{"formula": "tetragonal Sc2TiCu", "sg": "P4/mmm, #123", "xc": "hybrid DFT (HSE06)", "DOS within ~0.2 eV of EF [states/eV per atom]": 0.835, "average vF [10⁵ m/s]": 3.122}
{"formula": "TiWNiAl5", "sg": "P2", "xc": "PET-OMat-S (machine-learned potential)", "softest optical mode frequency at q = 0 (negative if unstable) [cm^-1]": 104.8}
{"formula": "Ti8Fe6IrPt", "sg": "I4/mmm", "xc": "PBEsol+DMFT", "largest lasting magnetic moment of any d shell in the paramagnetic regime [Bohr magnetons]": 0.326, "maximum equal-time d-shell moment [Bohr magnetons]": 1.711, "m*/m_band": 1.313}
{"formula": "triclinic C2H6N10O2", "sg": "P-1, #2", "case": "under 4.5 GPa pressure", "xc": "r2SCAN+D3(BJ)", "atomic volume [Å³ per atom]": 7.6, "experiment": "C2H6N10O2 (P-1) at ambient pressure: volume 8.77 Å³/atom (298 K, diffraction)"}